{"formula": "Ba2InO3Cl", "sg": "P4/nmm", "xc": "r2SCAN+rVV10", "density ρ [g cm⁻³]": 5.90, "energy above the lowest-energy combination of other phases [meV per atom]": -31, "cohesion energy [eV/atom]": 5.08}
{"formula": "CsHf2As3", "sg": "#164", "xc": "r2SCAN+rVV10", "ΔH_f [eV/atom]": -1.0}
{"formula": "LaYO2(O2)", "sg": "#11", "xc": "r2SCAN+rVV10", "mean atomic volume [Å³ per atom]": 14}
{"formula": "Li6O2Te", "sg": "#59", "xc": "HSE06", "mean atomic volume [Å³ per atom]": 15}
{"formula": "Y2O2Te", "sg": "#164", "xc": "HSE06", "calculated E_gap [eV]": 1.5}
{"formula": "W2Mn4Si5", "sg": "#72", "xc": "r2SCAN", "shear modulus of elasticity [GPa]": 99, "elastic modulus [GPa]": 251}
{"formula": "MgSi2B12", "sg": "Imma", "xc": "r2SCAN", "mean atomic volume [Å³ per atom]": 9, "measured": "MgSi2B12 (Pnma): volume 9.35 Å³/atom (diffraction)"}
{"formula": "TaW2Mo", "sg": "#71", "xc": "r2SCAN", "ΔH_f [eV/atom]": -0.1}
{"formula": "Ti2Co2AlSi (10-1) surface", "sg": "#11", "xc": "r2SCAN", "E_vac − E_F [eV]": 4.1}
{"formula": "K3WO5", "sg": "R-3m", "xc": "r2SCAN", "magnetization M [μB/atom]": 0.0}
{"formula": "ScZr6Pb2C6", "sg": "R-3m", "xc": "r2SCAN", "magnetization M [μB/atom]": 0.0}
{"formula": "VO(OH)", "sg": "Pnma", "xc": "r2SCAN", "ΔH_f [eV/atom]": -2.1}
{"formula": "MnAs", "sg": "P63/mmc", "xc": "r2SCAN", "magnetization M [μB/atom]": 2.0, "measured": "MnAs (NiAs type, P63/mmc): saturation moment per atom 1.7 μB"}
{"formula": "BeCo2Al6O12", "sg": "R-3m", "xc": "r2SCAN+U", "mean atomic volume [Å³ per atom]": 9}
{"formula": "C3S2", "sg": "Cmce", "case": "(203) surface", "xc": "r2SCAN+rVV10", "surface energy per unit area [J m⁻²]": 0.1}
{"formula": "WSi2N4", "sg": "P63/mmc", "xc": "HSE06", "calculated minimum vertical gap between the valence and conduction bands [eV]": 2.99, "calculated band gap including spin-orbit coupling [eV]": 2.55, "density ρ [g cm⁻³]": 6.43, "energy above the lowest-energy combination of other phases [meV per atom]": -86}
{"formula": "CaHg3Cd3O6(OH)Cl", "sg": "#12", "xc": "G0W0 with spin-orbit coupling", "calculated E_gap [eV]": 2.5}
{"formula": "AgScIn7Al7O24", "sg": "#156", "xc": "r2SCANh", "magnetization M [μB/atom]": 0.0}
{"formula": "TiWO5", "sg": "Cc", "case": "interstitial He", "xc": "r2SCAN", "E_b of one added He atom [eV]": -0.35, "effective volume of one added helium atom [Å3]": 11.4, "change in the cell's net magnetic moment due to a single helium interstitial [Bohr magnetons]": 0.00}
{"formula": "Nb5Tl2Te2 (001) surface", "sg": "#123", "xc": "r2SCAN+rVV10", "surface energy per unit area [J m⁻²]": 0.3}
{"formula": "Zr4Co2C", "sg": "#227", "xc": "r2SCAN", "max. atomic moment [Bohr magnetons]": 1.45, "magnetization [T]": 0.00, "spin polarization ratio at the Fermi energy (absolute value) [%]": 0.00, "energetic preference for ferromagnetism over the lowest-lying alternative ordering [meV per magnetic atom]": -64}
{"formula": "Ba3Cu4Si2", "sg": "#189", "xc": "r2SCAN", "ΔH_f [eV/atom]": -0.2}
{"formula": "(SF6)(F2)", "sg": "#148", "case": "(3-2-12) face", "xc": "r2SCAN+rVV10", "surface energy per unit area [J m⁻²]": 0.1}
{"formula": "WC-type RuB", "xc": "r2SCAN", "shear modulus of elasticity [GPa]": 193, "elastic modulus [GPa]": 484}